Computed values

[r2SCAN+rVV10] Sr2MgO2Br2 (space group I4/mmm, tetragonal): bulk modulus = 48 GPa
[r2SCAN] Ti3InGa2 (space group Pmma, orthorhombic): volume = 17 Å3/atom
[r2SCAN] Cs2KYH4F2 (space group I4/mmm, tetragonal), (1 1 0) face: ionisation energy = 3.9 eV
[r2SCAN] Co2FeGa (space group Fm-3m): maximum on-site magnetic moment = 2.95 μB, net magnetization = 1.32 T, absolute spin polarisation at the Fermi level = 6 %, energy by which FM order is favored over the best competing order = 149 meV per magnetic atom; vs experiment: saturation moment per atom = 1.292 μB
[r2SCAN+rVV10] PdAs2 (space group Pa-3, cubic): bulk modulus = 128 GPa
[r2SCAN] TiNi2Pt (space group Cmcm, orthorhombic), (0 0 1) face, non-spin-polarized: surface energy = 2.1 J m-2
[HSE06] weberite-type La3TaO7 (space group Cmcm, orthorhombic): theoretical direct band gap = 5.21 eV, mass density = 7.16 g/cm3, signed distance to the hull of all other phases (positive above) = -44 meV per atom; vs experiment: band gap = 4.6 eV (orthorhombic weberite)
[r2SCAN] Y6ZnS5 (space group P4/nmm, tetragonal), non-spin-polarized: mass density = 4.83 g/cm3, atomisation energy per atom = 5.37 eV atom⁻¹, electronic density of states at the Fermi level N(E_F) = 0.40 per eV per atom